{"formula": "CsClO4 (cesium perchlorate)", "sg": "No. 62", "xc": "HSE", "calculated band-gap energy [eV]": 7.7}
{"formula": "alpha-strontium metasilicate", "sg": "No. 15", "xc": "HSE", "calculated band-gap energy [eV]": 6.4}
{"formula": "BaSiTeO6", "sg": "P312", "xc": "r²SCAN+rVV10", "calculated band-gap energy [eV]": 4.2}
{"formula": "chalcopyrite ZnSiAs2", "sg": "I-42d", "xc": "HSE06+D3", "calculated band-gap energy [eV]": 1.7, "experiment": "band gap 1.74 eV (chalcopyrite, 300 K)"}
{"formula": "Cd2TiO4", "sg": "No. 227", "xc": "HSE", "calculated band-gap energy [eV]": 3.9}
{"formula": "FeSbO4", "sg": "Cmmm", "xc": "HSE", "calculated band-gap energy [eV]": 3.3}
{"formula": "monoclinic LiMnO2", "sg": "C2/m", "xc": "HSE", "calculated band-gap energy [eV]": 3.8}
{"formula": "RbSn3As3", "sg": "No. 62", "xc": "DD-r²SCANH with spin-orbit coupling", "calculated band-gap energy [eV]": 1.1}
{"formula": "HfIrZn", "sg": "No. 62", "xc": "r²SCAN", "calculated band-gap energy [eV]": 0.0}
{"formula": "TiCoBi", "sg": "F-43m", "xc": "HSE", "calculated band-gap energy [eV]": 1.1}
{"formula": "Rb2B2Se7", "sg": "No. 15", "xc": "HSE", "calculated band-gap energy [eV]": 2.8}
{"formula": "Ba2H3I", "sg": "No. 164", "xc": "HSE", "calculated band-gap energy [eV]": 3.1}
{"formula": "K2Ca3I8", "sg": "C2/m", "xc": "HSE", "calculated band-gap energy [eV]": 5.1}
{"formula": "ferroelectric RbH2PO4", "sg": "Fdd2", "xc": "HSE", "calculated band-gap energy [eV]": 7.2}
{"formula": "BaCa2Sb2", "sg": "P-3m1", "xc": "HSE", "calculated band-gap energy [eV]": 1.7}
{"formula": "Sr3Ir2O7", "sg": "P2/c", "xc": "HSE", "calculated band-gap energy [eV]": 1.3, "experiment": "Sr3Ir2O7 (tetragonal Ruddlesden-Popper n=2, Ccce): band gap 0.13 eV (quoted earlier experiment)"}
{"formula": "Ra3In2O5F2", "sg": "No. 139", "xc": "HSE", "calculated band-gap energy [eV]": 2.9}
{"formula": "Sr3Si2As4", "sg": "No. 15", "xc": "HSE", "calculated band-gap energy [eV]": 1.5}
{"formula": "Sr3SbN", "sg": "No. 194", "xc": "HSE", "calculated band-gap energy [eV]": 1.4, "experiment": "Sr3SbN (Pm-3m): band gap 1.15 eV (powder, diffuse reflectance)"}
{"formula": "scheelite-type ScVO4", "sg": "I41/a", "xc": "HSE", "calculated band-gap energy [eV]": 4.0, "experiment": "ScVO4 (I41/amd): optical gap 3.49 eV (77 K, lowest band of the luminescence excitation spectrum)"}
{"formula": "Sr2AlSbO6", "sg": "Fm-3m", "xc": "HSE", "calculated band-gap energy [eV]": 4.1}
{"formula": "Ag2I3Cl", "sg": "P-1", "xc": "HSE", "calculated band-gap energy [eV]": 1.8}
{"formula": "As2Te2S", "sg": "No. 166", "xc": "HSE", "calculated band-gap energy [eV]": 1.0}
{"formula": "BaLaF5", "sg": "No. 15", "xc": "HSE", "calculated band-gap energy [eV]": 9.3}